| Compound | Space group | System | Method | Remark | Result | experiment |
|---|---|---|---|---|---|---|
| tetragonal Si2CO2 | I-4m2 | nanosheet, thickness 1 layer | PBE+D3(BJ) | - | ionization potential 7.12 eV | - |
| tetragonal Sn5C4Ge | I-4 | - | r2SCAN | - | theoretical band gap 0.31 eV | - |
| Mo2SeSTe2 | - | nanosheet | HSE06 | doubtful | ionization potential 4.99 eV | - |
| CoNiSi4 | Pmmn | (100) surface, 3.8 Å film | LDA | - | work function 4.84 eV | - |
| FeAl (iron monoaluminide) | - | film with its surfaces parallel to the (110) planes, thickness ≈ 8 Å, Co substituted for the outermost Al | RPBE | - | density of states within about 0.2 eV of the Fermi level 1.304 states/eV per atom; spin polarisation near the Fermi level -59.39 %; largest spin moment on one atom 2.623 μB | - |
| hexagonal TaMoS4 | P-6m2 | neutral missing Ta atom, 24-site supercell | PBEsol | - | density of states within about 0.4 eV of the Fermi level 0.274 states/eV per atom | - |
| YCI | C2/m | sheet, 2 layers | PBE | - | density of states within about 0.2 eV of the Fermi level 0.284 states/eV per atom | - |
| (100)-oriented tetragonal BaNi2PAs surface | I4mm | 7.9 Å thick film | LDA | - | density of states within about 0.2 eV of the Fermi level 0.839 states/eV per atom | - |
| PbTiCl3I3 | P3 | sheet, 2 layers | LDA | doubtful | ionization potential 6.43 eV | - |
| tetragonal WNi | P4/mmm | - | LDA | - | density of states within about 0.2 eV of the Fermi level 0.920 states/eV per atom; mean Fermi velocity 4.232 10⁵ m/s | - |
| (11-20)-oriented 1H-CaAlSi surface | - | 8.4 Å thick film | PBE | - | surface energy 0.99 J/m² | - |
| tetragonal Cs2NaAgF6 | I4/mmm | - | PET-MAD-S 1.6 (machine-learned potential) | - | elastic Debye temperature 260.7 K | - |
| trigonal Ga12SbTe8Se3 | P31m | intermediate pair configuration | r2SCAN+D3(BJ) | - | lattice constant a 6.963 Å; lattice constant c 32.88 Å; shortest distance between the two Sb atoms 4.942 Å | - |
| monoclinic WMoO6 | Pm | - | rev-vdW-DF2 | - | mean spacing of the layers 7.088 Å | - |
| Y4PN3 | Pm-3m | - | PBE | - | shear modulus (Hill average) 95.77 GPa; Young's modulus (Hill average) 229.1 GPa; highest zone-centre vibration of the computed cell 401.2 cm⁻¹; Poisson's ratio (Hill average) 0.196; longitudinal speed of sound in a polycrystal 6.941 km/s; transverse speed of sound in a polycrystal 4.269 km/s | - |
| hexagonal TaNbN2 | P-6m2 | neutral missing Nb atom, 36-site supercell | PBE | - | density of states within about 0.4 eV of the Fermi level 0.208 states/eV per atom | - |
| rhombohedral BiSbSeTe2 | R3m | - | PBE+D3(BJ) | - | theoretical smallest direct gap 0.195 eV | - |
| hexagonal LaPrZn6Si4 | P6/mmm | - | PW91 | - | theoretical band gap 0.00 eV | - |
| (11-20)-oriented trigonal Cd2ZnTe3 surface | P3m1 | 6.8 Å thick film | HSE06@PBE | - | theoretical smallest direct gap 2.200 eV | - |
| GeSiO4 | Cmmm | (100) surface, 12.1 Å film | PBEsol | - | theoretical band gap 2.78 eV | - |
| monoclinic TiSnSSe3 | Pm | nanosheet, thickness 1 layer | r2SCAN+SOC | - | work function 5.86 eV | - |
| tetragonal LaAuSb2 | P4/nmm | - | LDA | - | volume 24.8 Å³ per atom | volume = 25.66 Å³/atom (diffraction) |
| r-boron nitride | R3m | nanosheet, 2-layer stack | HSE06 | - | theoretical band gap 5.71 eV | BN (R3m): optical gap = 6.15 eV (film, 1 layer, 4 K, deep-UV reflectance contrast) |
| cubic Cu3NF3 | Pm-3m | Si-for-N substitution, 1-in-4 replacement | WC | doubtful: the average over energy may be far from the value at the Fermi level itself, and can even change the other way | density of states within about 0.4 eV of the Fermi level 0.594 states/eV per atom | - |